DFT results

Q: What does r2SCAN give for beta-TaNO (-3.6% [001] uniaxial strain) (remark: without LO-TO splitting)?
A: The highest Γ-point phonon frequency is 870 cm-1.
As measured, unstrained TaNO (P21/c) has a highest zone-centre phonon of 835 cm⁻¹ (powder, Raman at ambient conditions).

Task: estimate the r²SCAN+rVV10 result for a two-dimensional structure of V₂S₃Se (under an in-plane biaxial strain of +1%) (remark: doubtful).
Answer: ionization energy 6.0 eV

Q: What does revPBE give for ScAlN₂ in R3̄m, No. 166?
A: The electron effective mass m* is 0.38 mₑ.

Q: What does LDA give for In₄SeS₃ in Pm, No. 6?
A: The formation energy from the elements is -0.6 eV atom⁻¹.

Q: What does GFN1-xTB (tight binding) give for CuAu-ordered Ga₂PAs ((100) in-plane biaxial strain of +1%)?
A: The cell volume per atom is 23 Å³ per atom.

Q: What does PBE give for CdZn3Te4 in P3m1?
A: The ρ_calc is 5.446 g/cm3, the avg. NN distance r_NN is 2.701 Å, the cell parameter a is 4.435 Å, the lattice constant c is 14.66 Å and the ⟨d_NN⟩ (Te site, 4-fold coordination) is 2.729 Å.

Task: estimate the PBEsol+D3 result for S in P3221 (-0.75% biaxial strain in the (0001) plane).
Answer: cell volume per atom 21 Å³ per atom
Measurements on unstrained S (Fddd) find a volume of 25.32 Å³/atom (diffraction).

Task: estimate the PBE result for tetragonal rutile stannic oxide ((001) in-plane biaxial strain of -2%).
Answer: strain along the (001) plane normal 1.468 %

Task: estimate the r2SCAN result for TaWCr₂P₄ in Amm2, No. 38 (under +6.75% shear between [100] and [010]).
Answer: near-Fermi-level density of states (DOS, window half-width ≈ 0.2 eV) 0.392 states/eV per atom, E_strain 36.14 meV/atom and shear stress τ 12.38 GPa

Q: What does PBE0@PBE give for Pb₂ZrSnO₆ in Amm2, No. 38?
A: The calculated band gap E_g is 4.3 eV.

Task: estimate the PBEsol result for Pb₅C₃Ge₂ in P3m1, No. 156 (under an applied pressure of 4.5 GPa).
Answer: calculated band gap E_g 0.0 eV

Q: What does PBEsol give for Ga₂AsBi in P4̄m2, No. 115 (in the unit cell of Ga₂AsSb)?
A: The compression modulus is 66 GPa.

Task: estimate the PBEsol result for Ba₂ZrSnO₆ in Fm3̄m, No. 225 (under an applied pressure of 8 GPa).
Answer: cell volume per atom 14 Å³ per atom

Q: What does PBEsol give for Heusler TmAg₂In?
A: The near-Fermi-level density of states (DOS, window half-width ≈ 0.2 eV) is 2.565 states/eV per atom, the mean carrier speed at the Fermi energy is 1.333 10⁵ m/s, the spin polarization near E_F is -82.23 % and the largest on-site spin moment is 1.358 μB.

Q: What does PBE give for Zr5CoSb9 in P4/n?
A: The magnetic moment per atom is 0.0 μB/atom.

Task: estimate the SevenNet-l3i5+D3(BJ) (machine-learned potential) result for strontium zirconium oxide (SrZrO₃) in R3m, No. 160.
Answer: cell volume per atom 15 Å³ per atom
As measured, SrZrO3 (Pnma) has a volume of 13.79 Å³/atom (diffraction).

Q: What does PBEsol give for lead zirconate titanate 50/50 (Pb₂ZrTiO₆) in P4mm, No. 99 ((001) in-plane biaxial strain of +1.6%)?
A: The calculated minimum direct energy gap is 1.882 eV.

Task: estimate the LDA result for hcp cobalt metal in P6₃/mmc, No. 194.
Answer: cell volume per atom 10 Å³ per atom
In the lab, it shows a volume of 11.07 Å³/atom (diffraction).

Task: estimate the PBE+D3(BJ) result for Sn₂S₂SeTe in P3m1, No. 156 (-0.5% [0001] uniaxial strain).
Answer: calculated band gap E_g 0.0 eV

Q: What does r2SCAN give for Sc₃InGa₂N₆ in P3m1, No. 156 ((0001) in-plane biaxial strain of -2.4%)?
A: The lowest q = 0 optical phonon frequency ν_opt (minus sign if imaginary) is 80.28 cm-1, the relative permittivity ε_r (electronic contribution, averaged over directions) is 8.311 and the long-wavelength index of refraction (isotropic average) is 2.883.

Q: What does revPBE+D3(BJ) give for Mg2Zn3O5 in Imm2?
A: The harmonic average of the effective mass of holes over crystal directions is 1.158 mₑ.

Q: What does PBE0 give for Ge₃C₅ in P4̄3m, No. 215?
A: The calculated minimum direct energy gap is 3.125 eV.

Task: estimate the GFN1-xTB (tight binding) result for SnSi₅Ge₆ in Cm, No. 8 (+1% [010] uniaxial strain) (remark: doubtful: the gap is so narrow that the bands may be inverted).
Answer: harmonic average of the effective mass of holes over crystal directions 0.195 mₑ

Q: What does mBJ give for anatase titania in I4₁/amd, No. 141?
A: The calculated band gap E_g is 3.2 eV.
Experimentally, TiO2 (I41/amd) has a band gap of 3.3 eV (anatase, 298 K, stated as direct).

Task: estimate the WC result for PbCaTi₂O₆ in P4/mmm, No. 123.
Answer: calculated band gap E_g 1.9 eV

Task: estimate the PBE result for SnZrSe₄ in I4̄, No. 82 ((001) in-plane biaxial strain of +2%).
Answer: cell volume per atom 35 Å³ per atom

Task: estimate the GW (G0W0@LDA) result for 3C-SiC in F-43m (+4.5% shear strain between [001] and [110]).
Answer: calculated minimum direct energy gap 5.345 eV
Experiment gives unstrained SiC (cubic, F-43m) a smallest direct gap of 6.0 eV (300 K).

Task: estimate the PBE result for MnVO₄ in Cmmm, No. 65.
Answer: longest center-to-vertex distance in the V coordination polyhedron 1.920 Å

Q: What does HSE06@PBE give for BaB₂S₄ in Cc, No. 9 ((100) in-plane biaxial strain of -1.2%)?
A: The calculated minimum direct energy gap is 3.738 eV.

Q: What does CHGNet 0.3.0 (machine-learned potential) give for TiVCN in P4/mmm (+2% uniaxial strain along [001])?
A: The cell volume per atom is 10 Å³ per atom.

Task: estimate the vdW-DF-C09 result for WMoS₂Se₂ in P3m1, No. 156 (+1.5% (0001) biaxial strain, out-of-plane dimension fixed).
Answer: harmonic average of the effective mass of holes over crystal directions 0.722 mₑ

Q: What does PBE give for Li₄AgCuAs₂ in R3m, No. 160?
A: The cell volume per atom is 15 Å³ per atom.